Computed values

Experiment gives BaYAgTe3 (Cmcm) a volume of 31.42 Å³/atom (diffraction). PBEsol gives BaYAgTe₃ (space group Cmcm) a V/N of 31.0 Å3/atom.
PBEsol predicts that a neutral Fe vacancy (next to 6 Co and 6 Fe) in Fe₂Co₂Pt (space group R3m) (35-atom cell, chemical potentials of the pure elements) has a formation enthalpy of 1.97 eV.
HSE06 predicts that Cu incorporated on the Ge sublattice in Ca₃ZnAl₃Ge₂ (space group P31m) (1 of 6 replaced) has a substitutional energy of 1.06 eV.
PBEsol predicts that K₂AgVSe₄(100) surface (space group Fddd) (4.4 Å thick) has a γ_surf of 0.79 J/m2.
vdW-DF3-opt1 predicts that LaNiAgSi₂(100) surface (space group P4/nmm) (6.3 Å thick) has an electron work function of 4.08 eV.
BLYP predicts that LaIrGa₃ (space group I4mm) has a near-Fermi-level density of states (DOS, window half-width ≈ 0.2 eV) of 0.588 states/eV per atom.
r²SCAN predicts that a neutral Zn vacancy in Fr₂ZnTe₂ (space group C2/c) (30-atom cell, chemical potentials of the pure elements) has a formation enthalpy of 2.74 eV.
r²SCAN gives BaO₆Cl₂(010) surface (space group Fdd2) (6.7 Å thick) an IP of 7.46 eV.